compound; symmetry; case; theory; computed Eg (direct) [eV]; experiment
hexagonal platinum disulfide; P6₃mc, No. 186; +1.6% biaxial strain in the (0001) plane; v2-sregTM; 1.113; -
hexagonal boron phosphide; P-6m2, No. 187; -3% uniaxial strain along [1-100], other dimensions held; HISS; 1.383; BP (F-43m): smallest direct gap = 4.25 eV (film, photo- and electroreflectance)
CsScSe2; R-3m; -; GW (G₀W₀@r2SCAN); 3.464; -
orthorhombic Ga₂InP₂Sb; Imm2, No. 44; -2.25% uniaxial strain along [010], other dimensions held; DD-PBE0; 0.706; -
trigonal N₂ScY; P-3m1, No. 164; -; PBEsol0; 2.237; -
monoclinic hafnium diselenide; P2₁/c, No. 14; -; r2SCAN; 1.272; HfSe2 (1T, P-3m1): smallest direct gap = 2.02 eV (reflectivity)
monoclinic LuO₆SbSr₂; C2/m, No. 12; -; WC; 3.804; -
trigonal Ga₂N₆ScY₃; P3m1, No. 156; -; DD-RSH-CAM; 2.619; -
trigonal CdMg₂O₃; P-3m1, No. 164; at 6 GPa; GW (G₀W₀@r2SCAN); 4.419; -
GaBNP; P3m1; -1.5% biaxial strain in the (10-10) plane; HSE06; 1.475; -
Ga3P2As; Pmm2; -; r2SCAN; 1.724; -
MgIn2GeN4; I-42m; on the lattice of MgIn2SnN4; PBEsol; 0.470; -